HSE gives Al2MoO6 (C2) a calculated min. direct gap of 4.31 eV.

r²SCAN predicts that potassium cyanide (C2/m) has a calculated min. direct gap of 2.83 eV.

HSE predicts that Ba₂CePdO₆ (Fm3̄m) has a calculated min. direct gap of 3.43 eV, a crystallographic density D_x of 7.01 g cm⁻³ and a decomposition energy ΔE_d (compound minus competing phases) of -10 meV/atom.

r²SCAN+U predicts that LiBa₄MnWTeO₁₂ (Cm) has a calculated min. direct gap of 1.57 eV.

Experiment gives ZrO2 (P21/c) a band gap of 5.5 eV. Experiment gives ZrO2 (monoclinic, P21/c) a smallest direct gap of 5.3 eV (electron energy loss spectroscopy). HSE predicts that ZrO2 (P-62m) has a calculated min. direct gap of 3.22 eV and a calculated band gap with SOC of 3.22 eV.

HSE predicts that La₂Re₂O₇ (Fd3̄m) has a calculated min. direct gap of 2.50 eV.

HSE gives Mg3TeO6 (R-3) a calculated min. direct gap of 5.34 eV.

r²SCAN predicts that Zn₃GeO₅ (Pmn2₁) has a calculated min. direct gap of 1.92 eV.

HSE predicts that Na₃Ni₇Al₆O₂₄ (Amm2) has a calculated min. direct gap of 2.38 eV, a crystallographic density D_x of 3.89 g cm⁻³ and a decomposition energy ΔE_d (compound minus competing phases) of 144 meV/atom.

HSEsol gives RbPt₂S₃ (R3̄m) a calculated min. direct gap of 2.21 eV, a calculated band gap with SOC of 2.11 eV, a crystallographic density D_x of 6.65 g cm⁻³ and a decomposition energy ΔE_d (compound minus competing phases) of -61 meV/atom.

HSE gives CsRb3Au4 (R-3m) a calculated min. direct gap of 1.80 eV and a calculated band gap with SOC of 0.52 eV.

HSE gives Al(OH)F₂ (I4₁/amd) a calculated min. direct gap of 7.64 eV, a crystallographic density D_x of 2.31 g cm⁻³ and a decomposition energy ΔE_d (compound minus competing phases) of 7 meV/atom.

HSE gives aluminum phosphate (P2₁) a calculated min. direct gap of 5.99 eV.

HSE gives MnGaAlS4 (P3m1) a calculated min. direct gap of 2.04 eV.

HSE gives In₂GeS (I4̄2d) a calculated min. direct gap of 0.68 eV and a calculated band gap with SOC of 0.66 eV.

HSE predicts that Ba₂V₃(PF₆)F₁₈ (R3) (treated as non-magnetic) has a calculated min. direct gap of 5.05 eV and a crystallographic density D_x of 1.78 g cm⁻³.

r²SCAN+U predicts that Ni2Ga2O5 (P2) has a calculated min. direct gap of 2.77 eV.

HSE gives Sr₂AlRuO₆ (Fm3̄m) a calculated min. direct gap of 2.10 eV.

r²SCANh predicts that Li₂₂Mg₅Mn₄N₁₈ (P1) has a calculated min. direct gap of 0.71 eV, a crystallographic density D_x of 2.56 g cm⁻³ and a decomposition energy ΔE_d (compound minus competing phases) of 54 meV/atom.

HSE predicts that Cd₃MnFe₄Ga₄S₁₆ (P1) has a calculated min. direct gap of 2.43 eV.

HSEsol predicts that Rb3Hg2Cl7 (I4/mmm) has a calculated min. direct gap of 3.04 eV, a calculated band gap with SOC of 1.50 eV, a crystallographic density D_x of 4.16 g cm⁻³ and a decomposition energy ΔE_d (compound minus competing phases) of 23 meV/atom.

HSE gives Ca₄HfSi₄O₁₄·5H₂O (P1) a calculated min. direct gap of 5.72 eV.

r²SCAN+rVV10 predicts that PtSnF₇ (C2) has a calculated min. direct gap of 1.53 eV.

HSE gives potassium oxide (Pnma) a calculated min. direct gap of 3.66 eV.